CsMg3ZnPAs2 (Pmm2) / hybrid DFT (HSE06) / calculated band-gap energy: 1.8 eV
Lu8AsP3Sb4 (I4/mmm) / vdW-DF-C09 / calculated band-gap energy: 0.0 eV
Ag2TiTe3 (Cmc21) / DFT-PBEsol (remark: doubtful: the gap is so narrow that the bands may be crossed or inverted) / calculated band-gap energy: 0.1 eV
RaTiSeO6 (P312), pressurized to 6 GPa / hybrid DFT (HSE06) / calculated band-gap energy: 3.4 eV
Hf3Mo2C2N3 (R3m), fixed Hf3Cr2C2N3 cell / hybrid DFT (HSE06) / calculated band-gap energy: 0.0 eV
Sc6AsP2Sb3 (C2/m), -1.5% biaxial strain in the (010) plane / HSE12s+SOC / calculated band-gap energy: 0.0 eV
Fe8Al3 (R-3m), without spin polarization / DFT (r2SCAN) / calculated band-gap energy: 0.0 eV
Ag2GeSTe2 (Cmc21), -1.6% strain applied along the [100] axis / DFT-PBEsol / calculated band-gap energy: 0.0 eV
BePb3S4 (P-43m), fixed BeCd3S4 cell / hybrid DFT (HSE06) / calculated band-gap energy: 0.0 eV
nevskite (BiSe) (P-3m1), +0.75% uniaxial strain along [1-100] / vdW-DF3-opt1 / calculated band-gap energy: 0.0 eV
AgSi2As3 (Cc) / hybrid DFT (HSE06) / calculated band-gap energy: 0.5 eV
hawleyite (cadmium sulfide) / r²SCAN0 / calculated band-gap energy: 3.1 eV; vs measured: band gap 2.42 eV (sphalerite, 298 K)
CsMg2Cd2As3 (Pmmm) / DD-RSH-CAM / calculated band-gap energy: 1.3 eV
CrVO4-type gallium phosphate / MS1 / calculated band-gap energy: 3.9 eV; vs measured: GaPO4 (P3121): band gap 7.1 eV
C3Si3N8 (P-6) / r²SCAN0 / calculated band-gap energy: 4.8 eV
NaSmSe2 (R-3m) / hybrid DFT (HSE06) / calculated band-gap energy: 0.0 eV